Simulation summary

Calculations on U3Si (space group I4/mcm) with r²SCAN+rVV10, corrected for spin-orbit coupling yield an energy of formation of -0.26 eV/atom. In the lab, it shows a formation enthalpy of -22 kcal/mol (298 K).
With PBE, we obtain for AgI (space group F-43m) an energy of formation of -0.27 eV/atom. Measurements on AgI (F-43m) find a formation enthalpy of -14.91 kcal/mol (zinc blende (γ)).
Calculations on RuO2 (space group Pa-3) with PBE0 yield an energy of formation of -0.99 eV/atom. In the lab, RuO2 (P42/mnm) shows a formation enthalpy of -72.8 kcal/mol, or -1.05 eV/atom (298 K).
With RPA, we obtain for rutile NiF2 (space group P42/mnm) (after r2SCAN+U structural relaxation) (remark: from ferromagnetic fcc Ni and F₂ molecules) an energy of formation of -2.13 eV/atom. Experimentally, it has a formation enthalpy of -2.31 eV/atom.
With r²SCAN+U, we obtain for Mo3Zn2O8 (space group P63mc) an energy of formation of -1.85 eV/atom.
Calculations on chalcopyrite SnZnAs2 (space group I-42d) with B3LYP yield an energy of formation of -0.26 eV/atom. Experiment gives it a formation enthalpy of -58.6 kJ/mol, or -0.152 eV/atom.
Calculations on rock-salt PbTe with vdW-DF3-opt2 yield an energy of formation of -0.39 eV/atom. In experiments on PbTe (Fm-3m), the formation enthalpy is -16.7 kcal/mol, or -0.362 eV/atom (altaite).
With PBEsol, we obtain for B2 CuSc an energy of formation of -0.27 eV/atom.
With vdW-DF3-opt2, we obtain for orthorhombic NbAgO3 (space group Pbcm) an energy of formation of -2.02 eV/atom.
With vdW-DF-cx, we obtain for monoclinic MnBiO3 (space group C2/c) an energy of formation of -1.54 eV/atom.
Calculations on Na2O2 (space group P-62m) (r2SCAN-optimized structure) with RPA yield an energy of formation of -1.31 eV/atom. Experimentally, it has a formation enthalpy of -510.9 kJ/mol (298 K).
Calculations on ε-FeSi (space group P213) with BLYP yield an energy of formation of -0.21 eV/atom. When it is measured, the formation enthalpy is -19.2 kcal/mol (298 K, listed as formation energy).
With PBE, we obtain for C15 LaPt2 (space group Fd-3m) an energy of formation of -1.07 eV/atom.
Calculations on B2 PdSc with HSEsol yield an energy of formation of -1.01 eV/atom. Measurements on PdSc (Pm-3m) find a formation enthalpy of -178.6 kJ/mol (powder, direct synthesis calorimetry).
With optB86b-vdW, we obtain for hexagonal YAlO3 (space group P63/mmc) an energy of formation of -3.45 eV/atom. In the lab, YAlO3 (perovskite, Pnma) shows a formation enthalpy of -1813.4 kJ/mol (298 K).
With r²SCAN0, we obtain for NiSc (space group Pm-3m) an energy of formation of -0.35 eV/atom. In the lab, NiSc (Pm-3m) shows a formation enthalpy of -89.3 kJ/mol (give or take 0.024, by direct synthesis calorimetry).